Calculated properties

We ran DFT-PBE on fcc Fe (Fm-3m) (remark: not the ground state) and found that its theoretical density is 8.795 g/cm³, its mean distance to the closest neighbouring atom is 2.461 Å, its lattice constant a is 3.481 Å and its min. NN distance for Fe is 2.461 Å. Experiment gives it a density of 7.65 g/cm³ (γ, fcc, high-temperature phase) and a = 3.647 Å (γ, fcc, phase stable above 912 C).
We ran DFT-r2SCAN on HgCdSe2 (#156) and found that its average volume per atom is 29.3 Å3/atom.
We ran DFT-PBE on tantalum pentoxide (#139) and found that its calculated E_gap is 1.66 eV. Measurements on Ta2O5 (phase not stated) find a band gap of 3.9 eV.
When VReSe4 (#187) is calculated with rev-vdW-DF2, the net magnetization is 0.16 μ_B/atom.
When LuGaO3 (#194) (-3.6% axial strain along [1-100] at fixed cross-section) is calculated with DFT-PBEsol, the mean distance to the closest neighbouring atom is 1.957 Å, the minimum first-shell distance around Ga is 1.898 Å and the maximum first-shell bond length around gallium is 1.943 Å.
We ran DFT (LDA) on SnGeO2 (#39) and found that its hole effective mass m_h* harmonically averaged over directions is 1.079 mₑ.
When SbB5N6 (#156) is calculated with DFT-PBE, the calculated E_gap is 0.00 eV.
We ran PET-OMat-S+D3(BJ) (machine-learned potential) on Al2NP (R3m) (+2.4% biaxial strain in the (0001) plane, other dimensions held) and found that its frequency of the lowest Γ-point optical mode (negative values denote imaginary frequencies) is 151.2 cm-1.
When hexagonal sodium antimonide (#194) is calculated with GW (G0W0@PBEsol), the calculated smallest direct gap is 1.018 eV. Experiment gives it a band gap of 1.1 eV (hexagonal, Na3As type, n-type).
We ran DFT-PBEsol on Ga2PAs (#115) (remark: doubtful) and found that its low-frequency dielectric constant is 14.1.
We ran DFT-r2SCAN on C15 MgZn2 (Fd-3m input geometry) and found that its enthalpy of formation is -0.15 eV atom⁻¹. Experimentally, MgZn2 (P63/mmc) has a formation enthalpy of -41.4 kJ/mol, or -0.143 eV/atom (298 K, acid solution calorimetry).
We ran DFT-PBE on YScAlN3 (P3m1) and found that its calculated smallest direct gap is 1.463 eV.
When Sr2TiPbO6 (Fm-3m) is calculated with MACE-MPA-0+D3(BJ) (machine-learned potential), the G_VRH is 72.51 GPa, the isotropic Young's modulus in the Voigt–Reuss–Hill (VRH) scheme is 186.1 GPa, the elastic stiffness constant C11 is 267.6 GPa, the elastic stiffness constant C12 is 81.12 GPa, the elastic stiffness constant C44 is 61.24 GPa and the ν_VRH is 0.283.
When CuAlCr2S6 (#146) is calculated with MACE-MPA-0 (machine-learned potential) (remark: without LO-TO splitting), the maximum zone-center phonon frequency (no LO-TO splitting) is 320 cm-1.
When magnesium phosphide (#164) is calculated with r2SCAN+D3(BJ), the bulk elastic modulus is 70 GPa.
We ran DFT-r2SCAN on cubic aluminum phosphide (+3.6% axial strain along [110] at fixed cross-section) (remark: doubtful: the result may have an error that comes from the set-up or the analysis) and found that its effective mass of electrons is 0.34 mₑ.
We ran DFT-PBE on Ni2RhAl3 (P4/mmm) and found that its ab-plane ρ × λ is 10.30 10⁻¹⁶ Ω m², its ρλ along the c-axis is 9.850 10⁻¹⁶ Ω m², its ν_VRH is 0.296, its polycrystalline longitudinal sound velocity is 6.477 km/s, its transverse elastic wave velocity in the polycrystal is 3.485 km/s and its Θ_D (elastic) is 497.7 K.
When Sr2HfSiO6 (#123) (under 5 GPa pressure) is calculated with DFT-r2SCAN, the calculated E_gap is 4.37 eV.
When Na3As-type lithium phosphide (+0.5% equibiaxial strain in (11-20)) is calculated with DFT-PBE (remark: without LO-TO splitting), the maximum zone-center phonon frequency (no LO-TO splitting) is 476 cm-1.
When YSi2TaO8 (#119) is calculated with r2SCAN+D3(BJ)-ATM, the effective mass of electrons is 2.09 mₑ.
When silicon disulfide (#14) is calculated with PBE+D3(BJ), the lattice constant a is 6.163 Å, the lattice parameter b is 7.710 Å, the lattice parameter c is 5.825 Å, the theoretical density is 2.281 g/cm³, the mean distance to the closest neighbouring atom is 2.138 Å and the β (conventional cell) is 104.1 deg. Measurements on SiS2 (Ibam) find a density of 2020 kg/m³ (298 K).
We ran SevenNet-0 (machine-learned potential) on LaYO3 (P3m1) and found that its average volume per atom is 15.3 Å3/atom.
When Ge2Sb2STe4 (#8) is calculated with PET-OMAD-S (machine-learned potential) (remark: without LO-TO splitting), the maximum zone-center phonon frequency (no LO-TO splitting) is 229 cm-1.
When cubic strontium fluoride is calculated with DFT-HSE06, the calculated E_gap is 8.82 eV.